First-principles data

rVV10 gives C4H16Cl6N2Pt (Immm) (-1.6% uniaxial strain along [100]) (remark: doubtful) an electron band mass of 1.45 mₑ. r2SCAN gives orthorhombic Cr₄Ni₂PdPt (Cmmm) (at 10 GPa) a bulk modulus B_0 of 291 GPa. mBEEF gives orthorhombic lead monosulfide (Cmcm) a theoretical min. direct gap of 1.511 eV. In the lab, PbS (rocksalt, Fm-3m) shows a smallest direct gap of 0.41 eV (300 K, direct). LDA predicts that tetragonal MgPd₂Pt (P4/mmm) has an average DOS within approximately ±0.2 eV of the Fermi level of 1.012 states/eV per atom and an average electron speed at the Fermi level of 3.669 10⁵ m/s. OFR2 predicts that tetragonal Au₅Ta (P4/mmm) (uniaxial [100] strain of +0.75%) has an atomic volume of 17.2 Å^3/atom. PBEsol+DMFT predicts that TiAu2 (I4/mmm) has a largest long-lived d-shell local moment in the paramagnetic state of 0.390 μ_B, a largest instantaneous d-shell magnetic moment of 1.683 μ_B and a m*/m_band of 1.441. PBEsol gives monoclinic Ba₂CuPt (P2₁/m) an atomic volume of 29.1 Å^3/atom. vdW-DF3-opt2 predicts that 1T-hafnium(IV) telluride has a theoretical band gap E_g of 0.00 eV. AM05 gives rhombohedral NiPd₃Sb₆Sn₂ (R3̄) (remark: doubtful: it includes the strain energy of another functional's geometry) a ΔE_f of -0.30 eV per atom. PET-OMat-S (machine-learned potential) predicts that tetragonal BiCsSr (P4/nmm) (remark: without LO-TO splitting) has a highest phonon wavenumber at q = 0 (without LO–TO splitting) of 118 cm⁻¹. TASK gives Zr4TiZn5 (P4/mmm) an optical reflectivity at a wavelength of 589 nm of 52.81 %, a refractive index at 589 nm of 3.818, an imaginary part of the refractive index at 589 nm of 3.025, a refractive index at 193 nm of 1.876 and an imaginary part of the refractive index at 193 nm of 1.636. HSE12 gives C20H8N2S4 (P21) (at 3 GPa) a theoretical band gap E_g of 2.42 eV. r2SCAN gives tetragonal Al₅NbW₂ (I4/mmm) an atomic volume of 15.5 Å^3/atom. SCAN gives monoclinic Al₂BCu₄InS₈ (C2) (ε_biax = +1% in the (001) plane, all other strains zero) a theoretical band gap E_g of 1.65 eV. HSE06 predicts that scheelite-type barium molybdate(VI) (I4₁/a) ((001) in-plane biaxial strain of +3%) has a lattice constant a of 5.791 angstrom, a c-axis lattice parameter of 12.42 angstrom, a crystallographic density D_x of 4.742 g/cc, a mean nearest-neighbour distance of 1.927 angstrom, a shortest O nearest-neighbour distance of 1.765 angstrom and a largest O–ligand distance in the first coordination shell of 1.765 angstrom. Experimentally, unstrained BaMoO4 (I41/a) has a = 5.56 Å (powder XRD). Experimentally, unstrained BaMoO4 (scheelite, I41/a) has a density of 4.975 g/cm³. OFR2 predicts that tetragonal Ag₈Fe (I4/mmm) (remark: doubtful: it includes the strain energy of another functional's geometry) has a ΔE_f of 0.15 eV per atom.